{"compound": "orthorhombic Cs2Hf3O6(O2)", "space_group": "Immm, orthorhombic", "method": "r2SCAN0", "theoretical Eg^dir [eV]": 3.12, "ρ [g/cm³]": 5.63, "energy relative to the most stable decomposition products [meV/atom]": 105}
{"compound": "orthorhombic FePt2SbO8", "space_group": "Imm2, orthorhombic", "method": "r2SCAN+U", "theoretical Eg^dir [eV]": 0.92}
{"compound": "orthorhombic ZnAs", "method": "HSE06", "theoretical Eg^dir [eV]": 1.39}
{"compound": "orthorhombic Zr2Ta2O9", "space_group": "Amm2, orthorhombic", "method": "HSE06", "theoretical Eg^dir [eV]": 4.99, "ρ [g/cm³]": 6.27, "energy relative to the most stable decomposition products [meV/atom]": 8}
{"compound": "orthorhombic CuGeO3", "method": "HSE06", "theoretical Eg^dir [eV]": 3.95, "measured": "CuGeO3 (dehydrated dioptase type, R-3): band gap = 3.47 eV (powder, 300 K, UV-VIS reflectance)"}
{"compound": "InTaO2F4", "space_group": "P21/c", "method": "HSE06", "theoretical Eg^dir [eV]": 2.58, "theoretical band gap with SOC [eV]": 2.58, "ρ [g/cm³]": 5.58, "energy relative to the most stable decomposition products [meV/atom]": 90}
{"compound": "monoclinic Ba2WO4(O2)", "space_group": "P21/c, monoclinic", "method": "r2SCAN+rVV10", "theoretical Eg^dir [eV]": 2.73}
{"compound": "cubic LiZrNiIn", "space_group": "F-43m, cubic", "method": "HSE06", "theoretical Eg^dir [eV]": 1.37}
{"compound": "PbFCl-type NdOCl", "method": "PBE0", "remark": "4f levels left out", "theoretical Eg^dir [eV]": 6.88, "measured": "NdOCl (P4/nmm): band gap = 4.57 eV (nanostructure)"}
{"compound": "monoclinic MgInGaTe2Se2", "space_group": "C2, monoclinic", "method": "r2SCAN", "theoretical Eg^dir [eV]": 1.64}
{"compound": "Ba2GdSbO6 double perovskite", "method": "HSE06", "theoretical Eg^dir [eV]": 5.63, "measured": "band gap = 4.46 eV (UV-Vis reflectance)"}
{"compound": "tetragonal ZnCoS2", "space_group": "I-42d, tetragonal", "method": "HSE06", "theoretical Eg^dir [eV]": 3.31}
{"compound": "NaYMg2Cd4Te8", "space_group": "P-3m1", "method": "HSE06", "theoretical Eg^dir [eV]": 1.95}
{"compound": "cubic NF3", "space_group": "I-43m, cubic", "method": "HSE06", "theoretical Eg^dir [eV]": 8.79}
{"compound": "monoclinic LiAlGe2Si5As2", "space_group": "C2/m, monoclinic", "method": "HSE06", "theoretical Eg^dir [eV]": 1.11}
{"compound": "tetragonal Na2PdH4", "space_group": "P4/mmm, tetragonal", "method": "HSE06", "theoretical Eg^dir [eV]": 1.83}
{"compound": "rhombohedral Cs2Pt3HfTe6", "space_group": "R-3m, rhombohedral", "method": "HSE06", "theoretical Eg^dir [eV]": 1.39}
{"compound": "Ba4Y3AgAl4O15", "space_group": "Cmc21", "method": "HSE06", "theoretical Eg^dir [eV]": 4.11}
{"compound": "B3 BeTe", "method": "HSEsol", "theoretical Eg^dir [eV]": 4.45, "ρ [g/cm³]": 5.17, "energy relative to the most stable decomposition products [meV/atom]": -501, "measured": "smallest direct gap = 4.2 eV, density = 5.09 g/cm³ (zincblende, calculated (X-ray) density)"}
{"compound": "orthorhombic CaGa2O4", "space_group": "Pna21, orthorhombic", "method": "r2SCANh", "theoretical Eg^dir [eV]": 4.69, "ρ [g/cm³]": 4.46, "energy relative to the most stable decomposition products [meV/atom]": -2}
{"compound": "cubic Y2Ni2O7", "space_group": "Fd-3m, cubic", "method": "HSEsol", "theoretical Eg^dir [eV]": 1.93, "ρ [g/cm³]": 5.96, "energy relative to the most stable decomposition products [meV/atom]": 102}
{"compound": "alpha-ZrW2O8", "method": "HSE06", "theoretical Eg^dir [eV]": 5.27, "measured": "optical gap = 4.0 eV (at an unstated temperature)"}
{"compound": "ZnSiAs2", "space_group": "Pna21", "method": "HSE06", "theoretical Eg^dir [eV]": 1.87, "ρ [g/cm³]": 4.65, "measured": "ZnSiAs2 (chalcopyrite, I-42d): smallest direct gap = 2.13 eV (298 K), density = 4.7 g/cm³"}
{"compound": "monoclinic CaDyTiNbO4N2", "space_group": "Pc, monoclinic", "method": "HSE06", "remark": "4f levels left out", "theoretical Eg^dir [eV]": 2.64}
{"compound": "HgBeSe2", "space_group": "I-42d", "method": "HSE06", "theoretical Eg^dir [eV]": 1.89, "theoretical band gap with SOC [eV]": 1.78, "ρ [g/cm³]": 6.85, "energy relative to the most stable decomposition products [meV/atom]": 34}
{"compound": "rhombohedral CaGe3Se4", "space_group": "R3, rhombohedral", "method": "HSE06", "theoretical Eg^dir [eV]": 1.63, "theoretical band gap with SOC [eV]": 1.60, "ρ [g/cm³]": 4.66, "energy relative to the most stable decomposition products [meV/atom]": 52}
{"compound": "trigonal LiCr(TeO3)2", "space_group": "P3, trigonal", "method": "r2SCANh", "theoretical Eg^dir [eV]": 4.06, "theoretical band gap with SOC [eV]": 3.90, "ρ [g/cm³]": 4.99, "energy relative to the most stable decomposition products [meV/atom]": 20}
{"compound": "tetragonal Sc2IrO6", "space_group": "P42/mnm, tetragonal", "method": "HSE06", "theoretical Eg^dir [eV]": 1.58}
{"compound": "trigonal Li5BaYCdBiSb3", "space_group": "P3m1, trigonal", "method": "HSE06", "theoretical Eg^dir [eV]": 0.71}
{"compound": "rhombohedral CsKSn2O3", "space_group": "R-3m, rhombohedral", "method": "HSE06", "theoretical Eg^dir [eV]": 1.49}
{"compound": "Cu2SiSe3", "space_group": "Cc", "method": "r2SCANh", "theoretical Eg^dir [eV]": 1.38, "theoretical band gap with SOC [eV]": 1.36, "ρ [g/cm³]": 5.25, "energy relative to the most stable decomposition products [meV/atom]": -1, "measured": "density = 5.237 g/cm³ (β, monoclinic, X-ray density)"}
{"compound": "CsSnSb", "space_group": "Pnma", "method": "HSE06", "theoretical Eg^dir [eV]": 1.98, "theoretical band gap with SOC [eV]": 1.85}